Calculations on SmAs2O4Br in P4/mmm with GGA-PBEsol yield a V/N of 14 A^3/atom.
In experiments on HgSe (F-43m), the volume is 27.98 Å³/atom (diffraction). Calculations on HgSe in Pmmn with r²SCAN yield a V/N of 31 A^3/atom.
Experiment gives unstrained MoPt2 (Immm) a volume of 15.06 Å³/atom (diffraction). With r2SCAN+SOC, we obtain for MoPt2 in Immm (-0.8% biaxial strain in the (100) plane) a V/N of 15 A^3/atom.
With SCAN, we obtain for CdIr2Sn2 in P-3m1 (+3% biaxial strain in the (0001) plane) a V/N of 20 A^3/atom.